DFT results

ZrC (P63mc), started as P63mc (form 1) by MACE-MPA-0 (machine-learned potential) => volume 16.0 Å³ per atom; vs measured: ZrC (Fm-3m): volume = 12.98 Å³/atom (298 K, diffraction)
MgZn2O3 (R3), at 5 GPa by DFT (PBEsol) => lattice constant a 5.575 Å, lattice constant c 15.33 Å, density 4.904 g/cm³, mean distance to the nearest neighbour 1.948 Å, shortest distance from Mg to its first shell of neighbours 1.940 Å, longest distance from Mg to its first shell of neighbours 1.961 Å
ordered Ge0.5Si0.5O2 (C2), +0.75% biaxial strain parallel to (001) by HSE06@PBE => computed band gap 6.07 eV
NbTaNa2O6 (Pmm2) by r2SCAN meta-GGA => computed band gap 2.37 eV
Ge3SSeTe (Cm), uniaxially strained by +2.4% along [001] by optB88-vdW => computed smallest direct gap 0.201 eV
face-centered cubic palladium, -2% biaxial strain parallel to (110) by GFN1-xTB (tight binding) => energy relative to the unstrained cell 2.320 meV/atom, mean in-plane stress, positive in tension -1.623 GPa
LaYO3 (lanthanum yttrium oxide) (P3m1), uniaxially strained by +1.2% along [1-100] by HSE06@PBE => computed band gap 5.91 eV
GaInY2O6 (R3), at 4 GPa by DFT (PBEsol) => volume 12.4 Å³ per atom